triclinic MoLiOBr2F3(-111) slab (P-1); r2SCAN+rVV10 (remark: perhaps lowered by a distortion); surface energy 0.10 J/m²
trigonal Be3ZnHgTe4 (P3m1), temperature: 300; Boltzmann equation in PET-MAD, on a structure that the potential relaxed and DFT didn't; share of the lattice thermal conductivity that is tunnelling between modes at 300 K by the Boltzmann equation in a learned potential 0.54 %; share of the heat-carrying phonons' scattering that is by four-phonon collisions at 300 K by the Boltzmann equation in a learned potential 9.9 %; free path beyond which half of the heat is carried at 300 K by the Boltzmann equation in a learned potential 46.3 nm; lattice thermal conductivity along a at 300 K by the Boltzmann equation in a learned potential 11.02 W/(m K); lattice thermal conductivity along b at 300 K by the Boltzmann equation in a learned potential 11.02 W/(m K); lattice thermal conductivity along c at 300 K by the Boltzmann equation in a learned potential 3.40 W/(m K)
orthorhombic Ni5Si3(111) slab (Amm2), spin-paired calculation; DFT (r2SCAN); surface energy 1.23 J/m²
rhombohedral Mn3Ni5O12 (R-3); r2SCAN+U; formation energy -1.48 eV per atom
monoclinic NiPb2TeO6(2-10) slab (C2/m); DFT (r2SCAN); surface energy 0.77 J/m²
zinc blende BP(110) slab; DFT (r2SCAN); surface energy 2.10 J/m²
tetragonal Fe2GeS4(100) slab (P-42m); DFT (r2SCAN); ionization energy 5.48 eV
tetragonal Cu3Pt4Ge (I4/mmm); DFT (r2SCAN); magnetic moment 0.00 μB per atom
monazite-type VNdO4; DFT (r2SCAN); volume 13.4 Å³ per atom; vs observed: VNdO4 (I41/amd): volume = 14.39 Å³/atom (diffraction)
CuAsTe (Pnma); DFT (r2SCAN); formation energy -0.07 eV per atom
orthorhombic CrAlP2O2N4(010) slab (Pmc21); DFT (r2SCAN); surface energy 0.82 J/m²
trigonal Cr2B5(10-13) slab (P-3m1); DFT (r2SCAN); surface energy 2.43 J/m²
orthorhombic NiBe2O3 (Cmc21); DFT (r2SCAN); free path beyond which half of the heat is carried at 300 K by the Boltzmann equation in r2SCAN 87.0 nm; share of the heat-carrying phonons' scattering that is by four-phonon collisions at 300 K by the Boltzmann equation in r2SCAN 12.3 %
beta-SnS; rev-vdW-DF2; computed band gap 0.32 eV; vs observed: SnS (phase not stated): band gap = 1.1 eV (indirect, bulk)
monoclinic Pd3As2Se4 (C2/c), temperature: 300; r2SCAN+rVV10; lattice thermal conductivity in its best direction at 300 K by the Boltzmann equation in r2SCAN 13.86 W/(m K); mean lattice thermal conductivity with one isotope of each element at 300 K by the Boltzmann equation in r2SCAN 9.01 W/(m K); share of the heat-carrying phonons' scattering that is by four-phonon collisions at 300 K by the Boltzmann equation in r2SCAN 10.1 %; free path beyond which half of the heat is carried at 300 K by the Boltzmann equation in r2SCAN 50.6 nm; lattice thermal conductivity along a at 300 K by the Boltzmann equation in r2SCAN 2.62 W/(m K); lattice thermal conductivity along b at 300 K by the Boltzmann equation in r2SCAN 11.08 W/(m K)
tetragonal BiY2O (P4/nmm); DFT (r2SCAN); magnetic moment 0.00 μB per atom